compound  symmetry  system  expt.  functional  remark  result
VW4Si3  I4/mcm  (110) face  -  r²SCAN  -  surface energy 2.33 J m-2
BaLaNbO5  Pna2_1  -  -  r²SCAN  -  crystallographic density Dx 6.38 g/cc; energy relative to competing phases 43 meV/atom; cohesive energy per atom 6.65 eV/atom
Fe2Ni  Pnma  -  -  r²SCAN  -  V/N 11.5 Å3/atom
perovskite TbVO3  Pnma  -  -  r²SCAN  4f levels left out  calculated bandgap 0.27 eV
Na3PbTi2(CN2)6  R3  double counting: fixed, bands: r2scan, kelvin: 600  -  r2SCAN+DMFT at 600 K with a fixed double counting, paramagnetic  -  PM-state E_gap (DMFT) 0.0 eV; maximum single-axis long-lived local moment of the paramagnetic phase from DMFT 0.49 μB; maximum instantaneous local moment along a single axis (DMFT) 1.35 μB
Ga3AlN4  Pmn21  -  Ga3AlN4 (alloy, P63mc): band gap 3.95 eV (film, 106 nm, 300 K, spectroscopic ellipsometry)  G0W0 with the Wannier-Mott model (from r2SCAN)  with the binding by the Wannier-Mott model  calculated G0W0+BSE optical gap 4.11 eV; lowest G₀W₀-BSE excitation energy at Q = 0 4.11 eV
Tl2Sn2TaO5  P1  -  -  r²SCAN  -  calculated bandgap 0.00 eV
CoSc2ZrO6  Ibca  -  -  r2SCAN+U  -  energy relative to competing phases 27 meV/atom
YAu3O6  R-3m  -  -  r²SCAN  -  calculated minimum vertical gap between the valence and conduction bands 1.72 eV
TiV2N3  P-3m1  -  -  r²SCAN  -  V/N 9.2 Å3/atom
InTa3N6  Ia-3  -  -  r²SCAN  -  net magnetization 0.00 μ_B/atom
defect chalcopyrite ZnGa2Te4  I-4  -  ZnGa2Te4 (alloy, I-42m): bulk modulus 39.8 GPa (295 K, diamond-anvil X-ray diffraction to 12.1 GPa)  r2SCAN+rVV10  -  K0 37 GPa
chalcopyrite LiInTe2  -  -  band gap 1.46 eV (chalcopyrite)  HSE  -  calculated bandgap 2.29 eV
Zn2SiAs4  I4_1/amd  -  -  r2SCAN+rVV10  -  formation enthalpy -0.17 eV/atom
suolunite (Ca2Si2O5(OH)2·H2O)  Fdd2  -  density 2.683 g/cm³ (suolunite)  r²SCAN  -  crystallographic density Dx 2.72 g/cc; energy relative to competing phases -1 meV/atom; cohesive energy per atom 5.29 eV/atom
BeZrSiO5  P2_1/c  -  -  r²SCAN  -  net magnetization 0.00 μ_B/atom
HfCr9  P4/mmm  -  -  r2SCAN+rVV10  -  V/N 13.7 Å3/atom
TiMnCo4Ge2  R-3m  (01-18) surface  -  r²SCAN  -  workfunction 4.47 eV
InGe2  P-3m1  -  -  r²SCAN  -  crystallographic density Dx 5.84 g/cc; cohesive energy per atom 3.34 eV/atom; density of states at the Fermi energy 0.21 per eV per atom
HfRuB2  Pnma  -  -  r2SCAN, harmonic  -  minimum optical phonon frequency at q = 0 (r2SCAN, imaginary given as negative) 95 1/cm; max. phonon frequency at q = 0 (r2SCAN, without NAC) 885 1/cm; lowest wavenumber of the cell-doubling phonons calculated with r2SCAN (negative if imaginary) 75 1/cm; largest imaginary phonon frequency (r2SCAN, given as negative, 0 if none) 0 1/cm; phonon cutoff frequency from r2SCAN 885 1/cm; r²SCAN mean phonon frequency 381 1/cm
Co6Ni3In14  C222  -  -  DFT-LDA  -  V/N 17.3 Å3/atom
Ce2Co3P2N2  I4/mmm  -  -  r2SCAN+rVV10  -  maximum atomic magnetic moment μ_max 1.38 μB; saturation magnetization 0.09 T; magnitude of the spin polarisation P at the Fermi energy 52 %
Bi2IrO5  Immm  -  -  r2SCAN+rVV10  -  V/N 13.5 Å3/atom
Ru2SiO7  C2/c  -  -  r2SCAN+rVV10  -  net magnetization 0.00 μ_B/atom
tetradymite-type Sb2Te2Se  -  -  -  r2SCAN+D4  -  net magnetization 0.00 μ_B/atom
InAlSn3N4  Pc  -  -  r2SCAN+rVV10  -  crystallographic density Dx 6.50 g/cc; energy relative to competing phases 83 meV/atom; cohesive energy per atom 4.33 eV/atom; density of states at the Fermi energy 0.11 per eV per atom
Ta2O6(NO)  P4mm  -  -  r2SCAN+rVV10  -  maximum atomic magnetic moment μ_max 0.20 μB; saturation magnetization 0.09 T; magnitude of the spin polarisation P at the Fermi energy 98 %; energy gain of the FM state over the most stable alternative spin configuration 7 meV per magnetic atom
hexagonal Sb2Te  P-3m1  -  -  r2SCAN+rVV10  -  formation enthalpy -0.07 eV/atom
BPS4  I-4  -  -  r²SCAN  -  net magnetization 0.00 μ_B/atom
Cu3Mn4VTe8  P-42m  -  -  HSE  -  calculated electronic band gap Eg with SOC included 0.62 eV
CoVWN4  P3m1  -  -  r²SCAN  -  maximum atomic magnetic moment μ_max 1.14 μB; saturation magnetization 0.00 T; energy gain of the FM state over the most stable alternative spin configuration -169 meV per magnetic atom
Nb2WCoB3  Cmcm  (001) face  -  r²SCAN  -  surface energy 3.30 J m-2